ordered In<sub>0.5</sub>Ga<sub>0.5</sub>P<sub>0.5</sub>As<sub>0.5</sub> in Pmm2 by DFT (PBE) => lattice constant a 4.111 Å, lattice constant b 4.138 Å, lattice constant c 5.880 Å, density 4.821 g/cm³, mean distance to the nearest neighbour 2.486 Å, shortest distance from P to its first shell of neighbours 2.437 Å
Mn5Ni3O12 in Im-3 by PBE+U => lattice constant a 7.298 Å
Mo<sub>2</sub>Sn<sub>3</sub>S<sub>10</sub> in C2/m, uniaxial [010] strain of +2.4% by rev-vdW-DF2 => lattice constant a 22.17 Å, lattice constant b 3.562 Å, lattice constant c 8.303 Å, density 4.521 g/cm³, mean distance to the nearest neighbour 2.512 Å, shortest distance from Sn to its first shell of neighbours 2.542 Å
H3TeCCl3 in P21/c, +1% uniaxial strain along [010] by r²SCAN+D3(BJ) => lattice constant a 10.20 Å, lattice constant b 6.384 Å, lattice constant c 10.56 Å, density 2.792 g/cm³, mean distance to the nearest neighbour 1.750 Å, shortest distance from Cl to its first shell of neighbours 2.381 Å; vs observed: H3TeCCl3 (P21/c): a = 10.307 Å (crystal structure determination, on the paper's own axes)
BiSb<sub>3</sub>Te<sub>6</sub> in Cm, -2% equibiaxial strain in (001) by PBE+D3(BJ) => lattice constant a 14.92 Å, lattice constant b 4.169 Å, lattice constant c 9.966 Å, density 7.199 g/cm³, mean distance to the nearest neighbour 2.910 Å, shortest distance from Sb to its first shell of neighbours 2.871 Å
EuTe in Fm-3m, -2% uniaxial strain along [111] by DFT (PBEsol) => lattice constant a 6.359 Å, density 7.224 g/cm³, mean distance to the nearest neighbour 3.180 Å, shortest distance from Eu to its first shell of neighbours 3.180 Å, longest distance from Eu to its first shell of neighbours 3.180 Å, mean transverse strain 0.667 %; vs observed: unstrained EuTe (Fm-3m): a = 6.598 Å, density = 6.48 g/cm³
CuCrO<sub>2</sub> in C2/m, P = 5 GPa by DFT (PBEsol) => lattice constant a 4.817 Å, lattice constant b 2.919 Å, lattice constant c 5.957 Å, density 6.040 g/cm³, mean distance to the nearest neighbour 1.861 Å, shortest distance from Cu to its first shell of neighbours 1.829 Å
TaGe in F-43m, P = 4 GPa by DFT (PBEsol) => lattice constant a 5.706 Å, density 9.067 g/cm³, mean distance to the nearest neighbour 2.471 Å, mean distance from the Ta site to its 4 nearest neighbours 2.471 Å
ZrPt<sub>3</sub>Se<sub>5</sub>Te<sub>3</sub> in P3m1, +2% equibiaxial strain in (0001) by PBE+D3(BJ) => lattice constant a 3.941 Å, lattice constant c 20.66 Å, density 8.687 g/cm³, mean distance to the nearest neighbour 2.647 Å, shortest distance from Se to its first shell of neighbours 2.565 Å, longest distance from Se to its first shell of neighbours 2.741 Å
CrMoN<sub>2</sub> in P6<sub>3</sub>/mmc, +2.4% equibiaxial strain in (0001) by DFT (PBEsol) => lattice constant a 2.805 Å, lattice constant c 10.72 Å, density 8.000 g/cm³, mean distance to the nearest neighbour 2.071 Å, shortest distance from N to its first shell of neighbours 2.038 Å, longest distance from N to its first shell of neighbours 2.169 Å
MnP-type ZrTe in Pnma by DFT (PBEsol) => lattice constant a 7.323 Å, lattice constant b 3.724 Å, lattice constant c 6.923 Å, density 7.698 g/cm³, mean distance to the nearest neighbour 2.849 Å, shortest distance from Zr to another atom 2.849 Å; vs observed: a = 7.391, b = 3.772, c = 6.943 Å (293 K, diffraction, on the paper's own axes)
TiNbGeSi<sub>3</sub> in C2, uniaxial [100] strain of +0.5% by DFT (PBEsol) => lattice constant a 4.849 Å, lattice constant b 8.329 Å, lattice constant c 4.946 Å, density 5.671 g/cm³, mean distance to the nearest neighbour 2.557 Å, shortest distance from Si to its first shell of neighbours 2.541 Å